Simulation summary

## intermetallic W₃Re (P4₂/mmc, No. 131)
r²SCAN results
volume: 15.8 A^3/atom

## elpasolite K2NaScF6 (Fm-3m)
optB88-vdW results
volume: 15.0 A^3/atom
experiment: volume = 15.20 Å³/atom (diffraction)

## CaNiF3 (Pm-3m)
GGA-PBEsol results
remark: without LO-TO splitting
highest Γ-point phonon frequency: 452 1/cm

## rock-salt ScSe
GGA-PBE results
volume: 20.6 A^3/atom
experiment: volume = 20.09 Å³/atom (diffraction)

## GaAlN₂ (gallium aluminum nitride) (P3m1, No. 156), +1% isotropic strain within the (112̄0) plane
PBE+D3 results
computed minimum direct energy gap: 2.613 eV

## K₂S (potassium sulfide) (Fm3̄m, No. 225), external pressure of 8 GPa
HSE06@PBE results
computed energy band gap: 4.05 eV

## BaCO3 (R3m), +3% uniaxial strain along [0001]
GGA-PBE results
remark: doubtful
directional harmonic mean hole mass ⟨1/m_h*⟩⁻¹: 2.401 m₀

## zinc-blende CdSe (F4̄3m, No. 216), external pressure of 1 GPa
GW (G0W0 from PBE) results
computed minimum direct energy gap: 1.328 eV
experiment: CdSe (zincblende, F-43m) at ambient pressure: band gap = 1.7 eV (300 K)

## antifluorite Li₂Se (Fm3̄m, No. 225), ε = +1.6% along [001], all other strain components zero
GW (G0W0 from PBE) results
computed minimum direct energy gap: 5.013 eV

## Ta₂TiC₃ (tantalum titanium carbide) (P3̄m1, No. 164)
GGA-PBEsol results
e-ph resistivity at 300 K (I ∥ ab): 15.82 micro-ohm cm
phonon resistivity ρ_ph parallel to c at T = 300 K: 14.90 micro-ohm cm
electron-phonon interaction constant lambda: 0.576
electronic mean free path ℓ at 300 K: 5.797 nm

## InVNAs (P3m1, No. 156)
LDA results
remark: doubtful
enthalpy of formation: -0.31 eV per atom

## InCu₂Sb (indium copper antimonide) (P6̄m2, No. 187)
optB88-vdW results
volume: 20.0 A^3/atom